Ba2EuAsO6 (Fm-3m); the Hubbard-I limit (on PBEsol, with multiplets scaled to measurement); valence-band-to-4f charge-transfer energy: 2.8 eV; rare-earth valence (Hubbard-I): 3
RbEuO2 (R-3m); the Hubbard-I limit (on PBEsol, with multiplets scaled to measurement); valence-band-to-4f charge-transfer energy: 3.2 eV; rare-earth valence (Hubbard-I): 3